Computed values

Formula, Symmetry, Theory, Remark, Result, experiment
Heusler HfCo2Sn, Fm-3m, PBEsol, -, net magnetic moment μ 0.49 Bohr magnetons per atom, "saturation moment per atom = 0.5025 μB (polycrystal, SQUID magnetometry)"
CsNaCdO2, C2/m, MVS, doubtful, hole effective mass m_h* harmonically averaged over directions 1.672 mₑ, -